Calculated properties

Crystal & Space group & System & Functional & Remark & Result & expt. \\
\hline
TaNbSb$_2$ & Pc & - & DFT-PBEsol & - & a-axis length 5.232 Å; length of lattice vector b 5.232 Å; unit-cell parameter c 6.585 Å; density ρ 10.39 g/cc; nearest-neighbor distance averaged over all atoms 2.770 Å & - \\
KYHf2O6 & P4/mmm & - & DFT-PBEsol & doubtful & orientationally averaged effective hole mass (harmonic average) 1.245 m_e & - \\
M-type lutetium orthotantalate & C2/c & - & DFT-PBEsol & - & calculated lowest direct bandgap 4.008 eV & - \\
magnesium sulphide & P6$_3$mc & - & DFT-PBEsol & - & m$_e$* 0.25 m_e & - \\
RuNi3Si4 & R3 & - & DFT-PBE & - & mean density of states in a window of roughly ±0.2 eV centred on E$_F$ 0.350 states/eV per atom & - \\
Sr$_4$ScNbSe$_8$ & C2/m & - & DFT-PBEsol & - & mean atomic volume 28.2 Å^3/atom & - \\
ScIn$_4$Al$_3$N$_8$ & Pm & - & mBJ & - & calculated band gap E$_g$ 1.97 eV & - \\
WMoS4 & Pm & - & PBE+D3(BJ) & - & formation energy per atom -0.99 eV/atom & - \\
alpha-ditantalum carbide & - & -1% biaxial strain in the (0001) plane & revPBE & - & ΔE vs. the undeformed cell 4.919 meV per atom; average in-plane stress (σ$_{xx}$ + σ$_{yy}$)/2 (tensile > 0) -5.624 GPa & - \\
h-boron nitride & P6$_3$/mmc & +3.6% uniaxial strain along [1-100] & rev-vdW-DF2 & - & ΔE vs. the undeformed cell 28.57 meV per atom; uniaxial stress (tension positive) 28.18 GPa & - \\
FeNi & P3m1 & - & DFT-PBEsol & - & mean density of states in a window of roughly ±0.2 eV centred on E$_F$ 0.921 states/eV per atom; spin polarization around the Fermi energy -61.68 %; maximum local spin moment 2.545 Bohr magnetons & Fe0.5Ni0.5 (alloy, Fm-3m): ordered moment = 2.54 μB (single crystal, for Fe, 300 K, disordered, neutron scattering) \\
RbKAu$_2$ & Fm$\bar{3}$m & - & DFT-PBE & - & mean atomic volume 34.7 Å^3/atom & - \\
HfZrGe$_2$Se$_8$ & C222 & at 2 GPa & CHGNet 0.3.0 (machine-learned potential) & - & mean atomic volume 24.0 Å^3/atom & - \\
silver indium ditelluride & R$\bar{3}$m & - & DFT-PBEsol & - & mean atomic volume 26.0 Å^3/atom & AgInTe2 (I-42d): volume = 33.02 Å³/atom (diffraction) \\
Ta$_3$V & Cmmm & - & DFT-PBE & - & density ρ 14.33 g/cc; nearest-neighbor distance averaged over all atoms 2.719 Å; a-axis length 3.280 Å; length of lattice vector b 4.646 Å; unit-cell parameter c 9.031 Å; average nearest-neighbor distance at the 8-coordinate V site 2.760 Å & - \\
TaOS & Cmmm & - & DFT (LDA) & - & mean atomic volume 14.7 Å^3/atom & - \\
In$_2$GaAlN$_4$ & I$\bar{4}$ & -1.5% biaxial strain in the (001) plane & PBE+D3 & - & mean atomic volume 13.2 Å^3/atom & - \\
sulvanite copper niobium sulfide & P$\bar{4}$3m & - & DFT-PBE & - & mean atomic volume 21.3 Å^3/atom & volume = 20.80 Å³/atom (294 K, diffraction) \\
BaIn$_2$P$_2$ & P6$_3$/mmc & - & PET-MAD-S 1.6 (machine-learned potential) & - & shear modulus (VRH average) 31.53 GPa; E$_{Hill}$ 78.61 GPa; C11 92.00 GPa; C12 29.25 GPa; C13 30.62 GPa; C33 100.7 GPa & - \\
LaLuScAlO6 & R3 & - & DFT-r2SCAN & - & orientationally averaged effective hole mass (harmonic average) 1.438 m_e & - \\
La$_3$Ru$_4$Fe$_4$B$_6$ & Fmm2 & - & DFT-PBEsol & - & a-axis length 5.297 Å; length of lattice vector b 9.747 Å; unit-cell parameter c 16.80 Å; density ρ 8.497 g/cc; nearest-neighbor distance averaged over all atoms 2.223 Å; shortest center-to-vertex distance in the Ru coordination polyhedron 2.165 Å & - \\
tetragonal BaNi$_2$As$_2$ & I4/mmm & at 4 GPa & DFT-PBEsol & - & mean atomic volume 18.5 Å^3/atom & - \\
Cd$_2$SeTe & P3m1 & +3% biaxial strain in the (0001) plane, other dimensions held & PET-OMat-S (machine-learned potential) & without LO-TO splitting & top zone-centre optical mode 151 cm⁻¹ & - \\
zinc-blende indium(III) phosphide & - & - & vdW-DF-cx & - & mean atomic volume 26.1 Å^3/atom & volume = 25.27 Å³/atom (diffraction) \\